Calculated properties

VTeSe4 (space group C2/m, #12), Sb-for-Te substitution, 1/6 substitution | r2SCAN+D3(BJ) | ΔE_sub: -0.74 eV
Sr2RhGa (space group R3m, #160) | r²SCAN | calculated Eg: 0.00 eV
chromic iodide, sheet | mBEEF | EA: 4.81 eV
Nb2IrSi2 (space group C2/m, #12), Bi-for-Si substitution (next to 1 Ir, 7 Nb and 1 Si), 1/12 substitution | vdW-DF-C09 (remark: doubtful: it includes the strain energy of another functional's geometry) | ΔE_sub: 3.14 eV
NiBF5 (space group C2/c, #15), Cl-for-F substitution (site 1 of 3), 1/20 substitution | HSE (remark: not the ground state) | calculated width of the largest electronic gap close to EF: 4.841 eV | calculated energy separation between the highest filled and lowest empty states: 4.841 eV | cell spin magnetic moment: 8 μ_B | max. atomic spin moment ms: 1.804 μ_B
Ir5Rh (space group Amm2, #38), (110) surface plane, 3.5 Å thick layer | GAM (remark: doubtful: it includes the strain energy of another functional's geometry) | γ_surf: 2.58 J/m^2
SiBiTe3 (space group R-3), sheet, 2 layers | LDA | EA: 4.09 eV
Na2CrF4 (space group P21/c, #14), (010) surface plane, 18.7 Å thick layer | HSEsol | max. atomic spin moment ms: 3.720 μ_B
Ga2SiO (space group Fdd2, #43) | SevenNet-l3i5 (machine-learned potential) | average volume per atom: 16.8 Å3/atom
Sr3Pd (space group Cmcm, #63) | HSE | electronic density of states near the Fermi level (within about 0.4 eV): 0.596 states/eV per atom
RbKBi2O4 (space group C2, #5) | HSE | average volume per atom: 21.0 Å3/atom
VNbO4 (space group I41/a), (001) surface, 10.1 Å film | r²SCAN (remark: doubtful: the cells may differ in a second way, such as a distortion that only some of them made, so their differences needn't come from the stated change) | γ_surf: 0.39 J/m^2
TiRuRhZn (space group P4mm, #99), neutral Ti-on-Ru antisite, 32 atoms per supercell | GGA-PBEsol | electronic density of states near the Fermi level (within about 0.4 eV): 0.470 states/eV per atom
B1 yttrium(III) nitride, Ce-for-Y substitution, 1/16 substitution | TM (remark: doubtful) | cell spin magnetic moment: 0.279 μ_B | max. atomic spin moment ms: 0.073 μ_B
Sr3YZn4 (space group P4/mmm, #123), (110) surface plane, 10.6 Å thick layer | GGA-PBEsol | electronic density of states near the Fermi level (within about 0.2 eV): 0.879 states/eV per atom
Ti4RhCo (space group P4/mmm, #123), neutral Rh vacancy, 24 atoms per supercell | r²SCAN | electronic density of states near the Fermi level (within about 0.4 eV): 0.802 states/eV per atom | spin polarization P close to the Fermi level: 6.86 % | max. atomic spin moment ms: 1.245 μ_B
Ga5Al2As5Sb2 (space group P1, #1), Sn-for-Ga substitution (site 1 of 5), 1/10 substitution | GGA-PBEsol (remark: doubtful) | ΔE_sub: 1.02 eV
V4MoCr3 (space group Pmmm) | GGA-PBEsol | electronic density of states near the Fermi level (within about 0.4 eV): 0.955 states/eV per atom
BeCdSSe (space group P3m1, #156), (11-20) surface plane, 17.1 Å thick layer | HSE | calculated Eg: 2.32 eV
A-lanthanum(III) oxide | PET-MAD-S 1.6 (machine-learned potential) | average volume per atom: 16.3 Å3/atom [experiment: La2O3 (Ia-3): volume = 18.62 Å³/atom (diffraction)]
InAl3P2As2 (space group Cm, #8), (010) surface plane, 4.0 Å thick layer | LDA | EA: 3.85 eV
tristrontium aluminate (space group I4/mmm, #139), (101) surface plane, 11.0 Å thick layer | r²SCAN | ionisation energy: 4.59 eV
YURh4B4C2 (space group Cmmm, #65) | GGA-PBEsol | mean Y–neighbor distance (4 nearest neighbors): 2.647 Å
scheelite-type barium tungsten oxide (space group I41/a, #88), Ag-for-W substitution, 1/4 substitution | r²SCAN (remark: doubtful) | ΔE_sub: 14.81 eV
TaCo2Al (space group Fm-3m), Mn substituting for Al, 1 in 8 | r²SCAN | ΔE_sub: 0.83 eV
rock-salt magnesium telluride | HSE12 | longitudinal sound speed in the polycrystalline material: 4.468 km/s | shear sound speed (polycrystalline): 2.651 km/s | Debye temperature from elastic wave velocities: 295.0 K
Sc4CNO2 (space group I4/mmm, #139), neutral O vacancy, 40-atom cell, μi = μi(pure element) | r²SCAN | energy of formation: 7.05 eV
Cu2GeS2Se (space group Imm2), Sb substituting for Ge, 1 in 5 | HSE | electronic density of states near the Fermi level (within about 0.4 eV): 0.102 states/eV per atom
Pt3Au (space group Pm-3m), Co substituting for Au, 1 in 8 | MACE-MPA-0 (machine-learned potential) | ΔE_sub: -0.61 eV
YRuSi (space group Pnma) | r²SCAN | average volume per atom: 17.9 Å3/atom
Zn6GeO8 (space group Fm-3m) | SCAN+rVV10 | average volume per atom: 10.1 Å3/atom
Ba4Ni7PtP12 (space group P-1, #2) | PET-OMat-S (machine-learned potential) | average volume per atom: 20.5 Å3/atom